Task: estimate the DFT (PBEsol) result for Ag3Cd [No. 194].
Answer: lattice parameter a 5.801 Å, c-axis length 4.753 Å, volumetric mass density 10.45 g/cm^3, average nearest-neighbour interatomic distance 2.883 Å and shortest interatomic distance d_min 2.876 Å

Q: What does DFT (r2SCAN) give for ordered Sn0.125Ge0.75Si0.125 [No. 156]?
A: The lattice parameter a is 4.061 Å and the c-axis length is 13.37 Å.

Q: What does DFT (r2SCAN) give for Pb2SnSe3 [No. 164]?
A: The lattice parameter a is 4.332 Å, the c-axis length is 10.62 Å, the volumetric mass density is 7.410 g/cm^3, the average nearest-neighbour interatomic distance is 3.053 Å and the shortest interatomic distance d_min is 3.024 Å.

Task: estimate the DFT (PBE) result for alpha-Ga4GeO8.
Answer: lattice parameter a 12.43 Å, length of lattice vector b 3.049 Å and c-axis length 9.532 Å
Experiment gives Ga4GeO8 (C2/m) a = 12.169, b = 3.005, c = 9.414 Å (diffraction, on the paper's own axes).

Q: What does r2SCAN+rVV10 give for Bi substituting for Mo (next to 6 Te) in Mo2SSeTe2 [P3m1] (1 in 8)?
A: The lattice parameter a is 3.360 Å, the c-axis length is 14.33 Å, the average distance from the dopant site to its 6 nearest neighbors is 3.101 Å and the change in average atomic volume is 4.732 %.

Task: estimate the DFT (PBE) result for GeSiO4 [P-421m].
Answer: lattice parameter a 4.364 Å and c-axis length 5.624 Å

Task: estimate the DFT (LDA) result for ordered Sn0.25Ge0.75 [No. 156].
Answer: lattice parameter a 4.115 Å and c-axis length 6.814 Å

Task: estimate the DFT (PBE) result for Bi substituting for Pb in PbSiC2 [R3m] (under -1% of biaxial strain in the (0001) plane (on the ordered crystal's own axes), 1 in 7).
Answer: lattice parameter a 3.384 Å, c-axis length 17.26 Å, average distance from the dopant site to its 4 nearest neighbors 2.258 Å and change in average atomic volume 1.103 %

Task: estimate the DFT (PBEsol) result for Cl substituting for C (site 3 of 3) in Hf2Zr2C3 [R3m] (8.33% Cl).
Answer: lattice parameter a 3.309 Å, c-axis length 32.19 Å, average distance from the dopant site to its 6 nearest neighbors 2.477 Å and change in average atomic volume 2.016 %

Q: What does DFT (PBEsol) give for lithium cyanamide [No. 139]?
A: The lattice parameter a is 3.659 Å, the c-axis length is 8.698 Å, the volumetric mass density is 1.537 g/cm^3, the average nearest-neighbour interatomic distance is 1.564 Å and the mean N NN distance is 1.235 Å.
Experimentally, it has a = 3.69, c = 8.67 Å (tetragonal) and a density of 1.51 g/cm³ (tetragonal).

Q: What does DFT (r2SCAN) give for In_Ag in AgCuAl3 [No. 156] (1 out of 6)?
A: The lattice parameter a is 4.221 Å, the c-axis length is 5.354 Å, the average distance from the dopant site to its 11 nearest neighbors is 2.890 Å and the change in average atomic volume is 2.903 %.

Task: estimate the DFT (PBEsol) result for In_Ti in ordered Zr0.5Ti0.5O2 [No. 119] (1 out of 5).
Answer: lattice parameter a 3.921 Å, c-axis length 10.26 Å, average distance from the dopant site to its 6 nearest neighbors 2.136 Å and change in average atomic volume 2.893 %

Task: estimate the DFT (PBEsol) result for Ti_Ta in tantalum pentoxide [No. 65] (+0.8% biaxial strain in the (001) plane, 1/12 doping).
Answer: lattice parameter a 3.870 Å, length of lattice vector b 13.11 Å, c-axis length 3.849 Å, average distance from the dopant site to its 6 nearest neighbors 2.002 Å and change in average atomic volume -0.203 %

Q: What does DFT (PBE) give for Fe_Cr in rock-salt chromium monotelluride (1 out of 16)?
A: The lattice parameter a is 5.698 Å, the average distance from the dopant site to its 6 nearest neighbors is 2.839 Å and the change in average atomic volume is -1.291 %.

Task: estimate the DFT (PBEsol) result for indium arsenide [No. 156].
Answer: lattice parameter a 4.298 Å and c-axis length 7.069 Å

Q: What does DFT (PBEsol) give for rhombohedral lanthanum gallate?
A: The lattice parameter a is 5.526 Å, the c-axis length is 13.27 Å, the volumetric mass density is 7.283 g/cm^3, the average nearest-neighbour interatomic distance is 2.060 Å and the mean bond length at the Ga site for 6-fold coordination is 1.975 Å.
Experiment gives it a = 5.543, c = 13.433 Å (diffraction). Experiment gives LaGaO3 (perovskite, Pnma) a density of 7.208 g/cm³ (from unit-cell volume).

Q: What does DFT (PBEsol) give for wurtzite cadmium oxide (-1% biaxial strain in the (0001) plane)?
A: The lattice parameter a is 3.601 Å and the c-axis length is 5.781 Å.

Task: estimate the DFT (PBE) result for ordered Cd0.4Zn0.6Se0.8Te0.2 [No. 44].
Answer: lattice parameter a 4.229 Å, length of lattice vector b 4.248 Å, c-axis length 30.20 Å, volumetric mass density 5.292 g/cm^3, average nearest-neighbour interatomic distance 2.575 Å and shortest interatomic distance d_min 2.510 Å

Q: What does DFT (PBE) give for Fe substituting for Mn in MnGa4 [R-3m] (1 in 6)?
A: The lattice parameter a is 7.928 Å, the c-axis length is 4.853 Å, the average distance from the dopant site to its 8 nearest neighbors is 2.424 Å and the change in average atomic volume is -0.288 %.

Q: What does DFT (PBE) give for antifluorite diiridium phosphide?
A: The lattice parameter a is 5.590 Å, the volumetric mass density is 15.80 g/cm^3, the average nearest-neighbour interatomic distance is 2.420 Å and the shortest interatomic distance d_min is 2.420 Å.
Experimentally, Ir2P (Fm-3m) has a = 5.54 Å (anti-fluorite, 298 K) and a density of 16.163 g/cm³ (x-ray).

Task: estimate the DFT (r2SCAN) result for BaAlBO3F2 [No. 190].
Answer: lattice parameter a 4.888 Å and c-axis length 9.346 Å
As measured, BaAlBO3F2 (P-62c) has a = 4.888, c = 9.403 Å (single crystal, 296 K, single-crystal X-ray diffraction).

Task: estimate the DFT (PBE) result for tungsten digermanide [No. 139].
Answer: lattice parameter a 3.343 Å and c-axis length 8.300 Å
Experimentally, it has a = 3.32, c = 8.192 Å (β, C11b MoSi2-type, high-pressure synthesised phase).

Task: estimate the DFT (r2SCAN) result for Bi_Si (site 4 of 4) in ordered Sn0.1Si0.4Ge0.5 [No. 8] (1 out of 12).
Answer: lattice parameter a 13.40 Å, length of lattice vector b 4.040 Å, c-axis length 9.875 Å, average distance from the dopant site to its 4 nearest neighbors 2.736 Å and change in average atomic volume 2.834 %

Task: estimate the DFT (PBEsol) result for Cd_Na (3-fold site) in sodium sulfide [No. 62] (1 out of 16).
Answer: lattice parameter a 7.059 Å, length of lattice vector b 4.316 Å, c-axis length 8.383 Å, average distance from the dopant site to its 3 nearest neighbors 2.767 Å and change in average atomic volume 1.119 %